Computed values

tetragonal AuCMnSc₂ [P4/mmm], at 4 GPa by r²SCAN (remark: not the ground state) -> cell volume per atom 15.6 Å3/atom
trigonal LiNbO₃ by PET-OMAD-S (machine-learned potential) -> cell volume per atom 10.5 Å3/atom [observed: volume 10.61 Å³/atom (293 K, diffraction)]
orthorhombic AgMo [Amm2] by HSE -> DOS within ~0.2 eV of EF 0.454 states/eV per atom
tetragonal CeScSi [I4/mmm] by GGA-PBEsol -> cell volume per atom 22.6 Å3/atom [observed: volume 24.26 Å³/atom (diffraction)]
rhombohedral Al₃Co₄La [R-3m] by r²SCAN -> lowest zone-center optical phonon frequency (negative if imaginary) 85.07 cm^-1
cubic LuNi₄Sn [F-43m] by optB88-vdW -> E_form -0.41 eV atom⁻¹
monoclinic HgMgTe₄Zn₂ [Cm] by LDA -> direction-averaged hole mass mh (harmonic mean) 0.196 m_e
CuInBr4 [I-4] by HSE (remark: doubtful: it includes the strain energy of another functional's geometry) -> E_form -0.86 eV atom⁻¹
tetragonal AuNaORb₂ [P4/mmm] by HSE -> theoretical minimum vertical band gap 1.762 eV
Ca5MgSSe5 [Cm] by HSE (remark: doubtful: it includes the strain energy of another functional's geometry) -> Mg₆SSe₅–Ca₆SSe₅ mixing energy (C2/m endmembers as reference) 20.44 meV per atom
tetragonal Al₂ScSn [P4/mmm] by rSCAN -> E_form -0.34 eV atom⁻¹
tetragonal SnV [I4/mmm] by LDA -> cell volume per atom 18.1 Å3/atom
trigonal CSe₂TaV [P3m1], on the lattice of TaNbCSe2 by r2SCAN+D3(BJ) -> theoretical energy gap 0.00 eV
cubic double perovskite MnO₆Sr₂Te by WC (remark: not the ground state) -> magnetization M 0.50 μB/atom
orthorhombic GeRu₂SiY [Fmm2] by PBEsol+DMFT -> largest long-lived d-shell local moment in the paramagnetic state 0.043 Bohr magnetons, maximum instantaneous local moment of a d shell 1.436 Bohr magnetons, quasiparticle mass renormalization 1.088
hexagonal Lu₂NS [P6₃/mmc] by GGA-PBEsol -> lowest zone-center optical phonon frequency (negative if imaginary) 70.78 cm^-1, ρph(300 K) in the ab plane 16.11 μΩ·cm, 300 K lattice-scattering resistivity along c 114.3 μΩ·cm, electron-phonon coupling parameter 0.349, mean free path of electrons at room temperature 7.445 nm